DFT results

orthorhombic La3SbO7 [Cmcm, no. 63], neutral lanthanum vacancy (VLa) (7-fold site), cell size N_atoms = 44
functional: HISS
remark: doubtful
calculated largest gap near E_F: 2.941 eV

monoclinic CsHgFCl2 [P2_1/m, no. 11], fluorine-site sulfur (SF), 1 out of 6
functional: DD-PBE0
calculated largest gap near E_F: 3.889 eV
calculated energy gap between occupied and unoccupied states: 3.889 eV
net spin magnetisation per cell: 1 μB
max. atomic spin moment m_s: 0.501 μB

orthorhombic ordered ZnS0.25Te0.75 [Amm2, no. 38], neutral native tellurium interstitial (Te_i), cell size N_atoms = 32
functional: r2SCAN+D4
calculated largest gap near E_F: 1.407 eV
calculated energy gap between occupied and unoccupied states: 1.407 eV

monoclinic Ga5AlN5P [Cm, no. 8]
functional: HSE06
calculated largest gap near E_F: 0.801 eV
calculated energy gap between occupied and unoccupied states: 0.801 eV

rhombohedral ScInO3 (scandium indium oxide) [R3, no. 146], oxygen-site phosphorus (PO) (site 2 of 2), 1 out of 24
functional: HSE12s
remark: doubtful
calculated largest gap near E_F: 1.596 eV

wurtzite-derived beryllium silicon nitride, silicon-site niobium (NbSi), 1 out of 8
functional: DSH
remark: doubtful
calculated largest gap near E_F: 2.858 eV

orthorhombic copper metasilicate (CuSiO3) [Pmma, no. 51], silicon-site niobium (NbSi), 12.5% Nb doping
functional: PBEsol
remark: not the ground state; doubtful: the pseudopotential, basis or grid may have caused an error
calculated largest gap near E_F: 1.335 eV
calculated energy gap between occupied and unoccupied states: 0.000 eV
experimental value: undoped CuSiO3 (dehydrated dioptase, R-3): band gap 3.52 eV (powder, 300 K, UV-VIS reflectance)

trigonal ordered Hg0.25Zn0.75Se [P3m1, no. 156]
functional: HSE06
calculated largest gap near E_F: 1.199 eV
calculated energy gap between occupied and unoccupied states: 1.199 eV

trigonal SrRuCoO6 (strontium ruthenium cobalt oxide) [P312, no. 149], neutral native strontium interstitial (Sr_i), cell size N_atoms = 27
functional: HSE06
remark: doubtful
calculated largest gap near E_F: 1.784 eV
calculated energy gap between occupied and unoccupied states: 1.784 eV
net spin magnetisation per cell: 3 μB
max. atomic spin moment m_s: 2.049 μB

monoclinic GeSi5 [C2, no. 5], neutral germanium on the silicon site (GeSi) (site 1 of 6), cell size N_atoms = 48
functional: LDA
calculated largest gap near E_F: 0.380 eV
calculated energy gap between occupied and unoccupied states: 0.380 eV

monoclinic Sr2LaInTe4 (strontium lanthanum indium telluride) [P2/m, no. 10], neutral indium vacancy (VIn), cell size N_atoms = 32
functional: HSE06
calculated largest gap near E_F: 0.561 eV
calculated energy gap between occupied and unoccupied states: 0.000 eV

orthorhombic KAuSe (potassium gold selenide) [Cmcm, no. 63], gold-site mercury (HgAu), 1 out of 8
functional: GW (G₀W₀@HSE06)
remark: doubtful
calculated largest gap near E_F: 1.482 eV

monoclinic zinc metavanadate (ZnV2O6) [C2, no. 5], vanadium-site magnesium (Mg_V), 1 out of 8
functional: PBEsol0
remark: doubtful
calculated largest gap near E_F: 2.092 eV
calculated energy gap between occupied and unoccupied states: 2.092 eV
experimental value: undoped ZnV2O6 (C2/m): band gap 2.09 eV (powder, diffuse reflectance)

orthorhombic tantala (Ta2O5) [Pmmn, no. 59], tantalum-site cerium (CeTa), 25% Ce doping
functional: HSE06
remark: doubtful: the moment doesn't fit the electron count, so bands are partly filled on this k-mesh
calculated largest gap near E_F: 2.285 eV
calculated energy gap between occupied and unoccupied states: 0.000 eV
net spin magnetisation per cell: 0.875 μB
max. atomic spin moment m_s: 0.385 μB
experimental value: undoped Ta2O5 (phase not stated): band gap 4.2 eV (300 K)

monoclinic ordered Hg0.25Zn0.75Te [Pm, no. 6], neutral tellurium vacancy (VTe) (site 4 of 4), cell size N_atoms = 32
functional: PBEsol
calculated largest gap near E_F: 1.119 eV
calculated energy gap between occupied and unoccupied states: 1.119 eV

LiCrBr4 (lithium chromium bromide), neutral chromium vacancy (VCr) in a sheet, cell size N_atoms = 36
functional: PBEsol
calculated largest gap near E_F: 0.971 eV
calculated energy gap between occupied and unoccupied states: 0.000 eV

rhombohedral ordered Ba0.5Sr0.5TlI3 [R3, no. 146], iodine-site tellurium (TeI) (site 1 of 2), 16.7% Te doping
functional: PBEsol
calculated largest gap near E_F: 2.104 eV
calculated energy gap between occupied and unoccupied states: 0.000 eV

tugtupite (Na4BeAlSi4O12Cl), neutral silicon vacancy (VSi), cell size N_atoms = 46
functional: r2SCAN
calculated largest gap near E_F: 2.833 eV
calculated energy gap between occupied and unoccupied states: 0.897 eV

trigonal InSiTe3 [P-31m, no. 162]
functional: HISS
calculated largest gap near E_F: 1.108 eV
calculated energy gap between occupied and unoccupied states: 1.108 eV

NaAg2TlSe2 [P-3m1], As substituting for Se, 1 in 18
functional: HSE06
calculated largest gap near E_F: 0.773 eV
calculated energy gap between occupied and unoccupied states: 0.000 eV

Ga6AlP7 [R3m], S substituting for P (site 3 of 7), 1 in 21
functional: r2SCAN
calculated largest gap near E_F: 1.557 eV
calculated energy gap between occupied and unoccupied states: 0.000 eV

alpha-vanadium(V) oxide, oxygen-site arsenic (As_O) (2-fold site), 1 out of 20
functional: vdW-DF-C09
calculated largest gap near E_F: 1.161 eV
calculated energy gap between occupied and unoccupied states: 0.000 eV
experimental value: undoped V2O5 (Pmmn): optical gap 2.31 eV (powder, diffuse reflectance)

In2GaAlP4 [Pc]
functional: HSE06
calculated largest gap near E_F: 1.977 eV
calculated energy gap between occupied and unoccupied states: 1.977 eV
experimental value: Al0.25Ga0.25In0.5P (alloy, F-43m): band gap 2.25 eV (disordered alloy, at direct-indirect crossover composition)

orthorhombic ordered Mg0.75Cd0.25O [Pmn2_1, no. 31], cadmium-site mercury (HgCd), 1 out of 4
functional: LDA
calculated largest gap near E_F: 1.667 eV
calculated energy gap between occupied and unoccupied states: 1.667 eV

rhombohedral CdRhF6 (cadmium rhodium fluoride) [R-3, no. 148]
functional: Hartree-Fock
remark: doubtful
calculated largest gap near E_F: 13.91 eV

tetragonal AgIn3Sb2Te2 [P-4m2, no. 115], indium-site aluminum (AlIn) (next to 2 Sb and 2 Te), 1 out of 12
functional: B3LYP
calculated largest gap near E_F: 0.478 eV
calculated energy gap between occupied and unoccupied states: 0.478 eV

cubic LiTaRuSi (lithium tantalum ruthenium silicide) [F-43m, no. 216]
functional: HSE06
calculated largest gap near E_F: 1.131 eV
calculated energy gap between occupied and unoccupied states: 1.131 eV

Y2VPO8 [I-4m2], F substituting for O (next to 1 P), 1 in 24
functional: HSE06
calculated largest gap near E_F: 2.617 eV
calculated energy gap between occupied and unoccupied states: 1.977 eV
net spin magnetisation per cell: 1 μB
max. atomic spin moment m_s: 0.772 μB

triclinic Cu3Nb2O8 (copper niobium oxide) [P-1, no. 2]
functional: HSE06
remark: not the ground state; doubtful
calculated largest gap near E_F: 2.930 eV
experimental value: Cu3Nb2O8 (P-1): band gap 2.5 eV (film, 145 nm, 295 K, UV-vis absorption edge)

rhombohedral Li7TaO6 (lithium tantalum oxide) [R3, no. 146]
functional: DD-RSH-CAM
calculated largest gap near E_F: 8.262 eV
calculated energy gap between occupied and unoccupied states: 8.262 eV

tetragonal hafnia (HfO2) [P4_2/nmc, no. 137], hafnium-site iron (FeHf), 25% Fe doping
functional: r2SCAN+rVV10
remark: doubtful
calculated largest gap near E_F: 1.609 eV
experimental value: undoped HfO2 (amorphous): band gap 5.7 eV (electron energy loss spectroscopy)

rhombohedral rubidium chloride (RbCl) [R3m, no. 160], chlorine-site selenium (SeCl) (site 2 of 2), 1 out of 14
functional: HSE06
calculated largest gap near E_F: 2.663 eV
calculated energy gap between occupied and unoccupied states: 1.756 eV
net spin magnetisation per cell: 1 μB
experimental value: undoped RbCl (rocksalt, Fm-3m): band gap 8.2 eV (80 K, direct, Γ15(3/2)-Γ1 interband threshold, optical absorption)